Simulation summary

Within r2SCAN, InBeAs (P63/mmc) is found to have an atomic volume of 20.8 Å^3/atom.
A 2D sheet of NiBi2S2Te2 was studied in PBEsol, where its net spin moment equals 0.27 μ_B/atom.
Na2MgCd (P63/mmc) (+4.5% uniaxial strain along [1-100], other dimensions held) was studied in LDA, where its density of states within about 0.2 eV of the Fermi energy equals 0.491 states/eV per atom, its strain-induced change in total energy equals 6.337 meV/atom and its uniaxial stress (tension positive) equals 1.620 GPa.
NbVWSe8 (Cm) was studied in PET-MAD-S 1.6 (machine-learned potential) (remark: doubtful: it relaxed to a cell whose proportions differ from the given one's by over 8%), where its lowest Γ-point phonon frequency excluding acoustic modes (imaginary reported as negative) equals -65.44 cm-1.
delafossite PdCoO2 (R-3m) was studied in PET-OMAD-S (machine-learned potential), where its atomic volume equals 10.1 Å^3/atom.
A 2D sheet of HfSn3Se6S2 (+1.5% in-plane biaxial strain) was studied in PBEsol, where its EA equals 5.92 eV.
ordered Sn0.5Si0.5O2 (P321) was studied in LDA, where its atomic volume equals 19.2 Å^3/atom.
γ-InSe (R3m) (+3% uniaxial strain along [0001]) was studied in PET-OMat-S+D3(BJ) (machine-learned potential), where its strain-induced change in total energy equals 2.034 meV/atom and its uniaxial stress (tension positive) equals 0.695 GPa.
Within LDA, Sc2AlN3 (Immm) (remark: doubtful) is found to have a conduction-band effective mass of 0.28 mₑ.
Within PBE, Mn2IrCu (Pmmm) (+1.2% uniaxial strain along [100]) is found to have a density of states within about 0.4 eV of the Fermi energy of 0.684 states/eV per atom, a maximum local spin moment of 3.033 μB, a strain-induced change in total energy of 1.201 meV/atom and a uniaxial stress (tension positive) of 2.607 GPa.
Within PBEsol, Zr2Mo5CrN8 (P2/m) (biaxially strained by +3.6% in the (001) plane) is found to have a density of states within about 0.4 eV of the Fermi energy of 0.486 states/eV per atom, a spin polarisation near the Fermi level of -0.20 % and an average in-plane normal stress (+ tensile, − compressive) of 17.73 GPa.
CdSiH3F3 (Pmmm) was studied in SevenNet-l3i5 (machine-learned potential), where its atomic volume equals 14.5 Å^3/atom.
CsKMgSe2 (P-4m2) (with the lattice vectors of CsKMgTe2) was studied in r2SCAN, where its conduction-band effective mass equals 0.28 mₑ.
Within MEAM (force field), Co3Cu2 (P-3m1) (uniaxial strain ε = +3.6% along [0001]) is found to have an atomic volume of 11.6 Å^3/atom.
Ca2CdGe (Fmmm) (uniaxial strain ε = +2% along [001]) was studied in PBE (remark: doubtful), where its shortest Ge nearest-neighbour distance equals 3.228 Å.
B2 AlRh (Pm-3m) (on the lattice of FeRh) was studied in PBEsol, where its average nearest-neighbor distance equals 2.576 Å and its average distance from the Al site to its 8 nearest neighbors equals 2.576 Å.
Within r2SCAN, Ga6AsSb5 (Cm) (sheared by +2.25% between the [001] and [010] axes) is found to have a strain-induced change in total energy of 1.153 meV/atom and a shear stress of 0.587 GPa.
Within PBEsol, purple plague (AuAl2) (Fm-3m) is found to have a bulk elastic modulus of 116 GPa.
Within LDA, CdPbAs2 (Aem2) (remark: doubtful: it includes the strain energy of another functional's geometry) is found to have a ΔE_f of 0.10 eV per atom.
Within PBEsol, SnZnSe2 (R-3m) is found to have an atomic volume of 22.1 Å^3/atom.
forsterite (magnesium orthosilicate) (Pnma) was studied in PBEsol, where its theoretical minimum direct band gap equals 4.706 eV. As measured, Mg2SiO4 (Pnma) has a band gap of 8.8 eV (forsterite, 298 K, approximate value).
Within PBE, Li2TaNbO6 (R3) (+3% biaxial strain in the (0001) plane) is found to have a strain along the (0001) plane normal of -1.510 %.
Within PBEsol, BiAl3O6 (R3) (remark: doubtful: it includes the strain energy of another functional's geometry) is found to have a ΔE_f of -2.55 eV per atom.
Co5Pd3 (P-6m2) was studied in MACE-MPA-0 (machine-learned potential), where its G_VRH equals 68.18 GPa, its Young's modulus E in the Hill approximation equals 181.2 GPa, its elastic stiffness coefficient c11 equals 292.7 GPa, its elastic stiffness coefficient c12 equals 147.8 GPa, its elastic stiffness coefficient c13 equals 100.7 GPa and its elastic stiffness coefficient c33 equals 307.0 GPa.
ordered Sn0.25Ge0.75Se0.5Te0.5 (Pm) was studied in PBEsol (remark: doubtful: it includes the strain energy of another functional's geometry), where its ΔE_f equals -0.18 eV per atom.
Cu4Mn4PAs3 (Amm2) (+2% biaxial strain in the (001) plane) was studied in MACE-MPA-0 (machine-learned potential) (remark: not the ground state), where its atomic volume equals 14.4 Å^3/atom.
Within r2SCAN, Cs4BaBr6 (R-3c) (uniaxial strain ε = +2.4% along [11-20]) is found to have a conduction-band effective mass of 0.40 mₑ.
Within PBEsol, C54 titanium disilicide (Fddd) (uniaxial strain ε = +2% along [010]) is found to have an atomic volume of 14.1 Å^3/atom. Experimentally, unstrained TiSi2 (Fddd) has a volume of 14.14 Å³/atom (diffraction).
ordered Ga0.6Al0.4As0.8Sb0.2 (R3m) (biaxially strained by +0.8% in the (0001) plane) was studied in PBEsol, where its a equals 4.111 Å, its c-axis lattice parameter equals 49.83 Å, its ρ equals 4.675 g/cm³, its average nearest-neighbor distance equals 2.476 Å, its shortest Ga nearest-neighbour distance equals 2.456 Å and its distance from Ga to its farthest first-shell neighbor equals 2.641 Å.
Within PBE, ordered NaTa0.5Nb0.5O3 (R3) (remark: doubtful) is found to have a conduction-band effective mass of 2.95 mₑ.
K2CdZnSb2 (P-6m2) was studied in PET-MAD-S 1.6 (machine-learned potential), where its ΔE_f equals -0.52 eV per atom.
Within PBEsol, Mo3Sb7 (Im-3m) is found to have a density of states within about 0.4 eV of the Fermi energy of 0.838 states/eV per atom.